Co1 Zr5 (No. 123), sheared by +3% between the [100] and [001] axes by GGA-PBEsol => lowest optical phonon at the zone centre (negative if imaginary) 59.71 cm⁻¹
Al1 Ca1 Mg1 Zn1 (No. 216), at a pressure of 1.5 GPa by PET-OMAD-S (machine-learned potential) => lowest optical phonon at the zone centre (negative if imaginary) 118.0 cm⁻¹
GaAlB2N4 (R3m) by DFT-LDA => hole mass (harmonic mean over directions) 0.656 m_e
As1 Ge1 P1 Zn1 (No. 160) by r²SCAN => lowest optical phonon at the zone centre (negative if imaginary) 70.05 cm⁻¹
B6 Ga1 Ti2 (No. 166) by r²SCAN => lowest optical phonon at the zone centre (negative if imaginary) 129.8 cm⁻¹
Mo6GeSi2 (P-62m) by r²SCAN => volume 14.8 Å³ per atom
PtSi (P4/nmm) by OFR2 => volume 14.5 Å³ per atom; vs experimental value: PtSi (Pnma): volume 14.95 Å³/atom (diffraction)
Nb3V2Cr (Cmmm) by GGA-PBEsol => density of states within about 0.4 eV of the Fermi level 1.411 states/eV per atom, highest zone-centre vibration of the computed cell 264.6 cm⁻¹
RhCu (I41/amd) by PBEsol+SOC => density of states within about 0.2 eV of the Fermi level 1.347 states/eV per atom
Ir6 Ta1 Zr1 (No. 123) by r²SCAN => volume 15.1 Å³ per atom
Ta3NbRh4In2 (Amm2), +0.8% biaxial strain in the (010) plane by GGA-PBEsol => volume 16.7 Å³ per atom
In1 Nb1 O4 (No. 65) by HSE => theoretical band gap 3.67 eV